tetragonal BiLiO₆Zr₂ [P4/mmm]
functional: MACE-MPA-0+D3(BJ) (machine-learned potential)
volume: 14 Å³ per atom

tetragonal yttrium niobate [P4̄m2]
functional: DFT (PBEsol)
volume: 11 Å³ per atom
expt.: YNbO4 (C2/c): volume = 12.36 Å³/atom (diffraction)

cubic cesium cadmium chloride, +3% biaxial strain in the (001) plane
functional: DFT (PBEsol)
volume: 29 Å³ per atom
expt.: unstrained CsCdCl3 (Pm-3m): volume = 28.12 Å³/atom (diffraction)

hexagonal B₄CeCo₆Y [P6/mmm], -3% biaxial strain in the (0001) plane
functional: r2SCAN meta-GGA
volume: 10 Å³ per atom

NiHgAsBr [P3m1]
functional: DFT-LDA
volume: 22 Å³ per atom

hexagonal aluminum nitride [P6₃/mmc]
functional: revTPSS
volume: 9 Å³ per atom
expt.: AlN (P63mc): volume = 10.43 Å³/atom (diffraction)

T′-praseodymium cuprate [I4/mmm]
functional: MACE-MPA-0 (machine-learned potential)
volume: 14 Å³ per atom
expt.: volume = 13.69 Å³/atom (diffraction)

orthorhombic AuCu₅Sn₂ [Amm2]
functional: DFT (PBEsol)
volume: 15 Å³ per atom

MgSiO3 [C2/m], +1% biaxial strain in the (001) plane
functional: MACE-MPA-0 (machine-learned potential)
volume: 10 Å³ per atom
expt.: unstrained MgSiO3 (Pbca): volume = 10.42 Å³/atom (diffraction)

orthorhombic CuNi [Pmmn], +1.5% biaxial strain in the (001) plane
functional: MEAM (force field)
volume: 12 Å³ per atom

HfTiV2O8 [Imm2], +1.6% biaxial strain in the (001) plane
functional: PET-OMat-S (machine-learned potential)
volume: 11 Å³ per atom

trigonal GePb₂Te₃ [P3m1]
functional: DFT (PBE)
volume: 33 Å³ per atom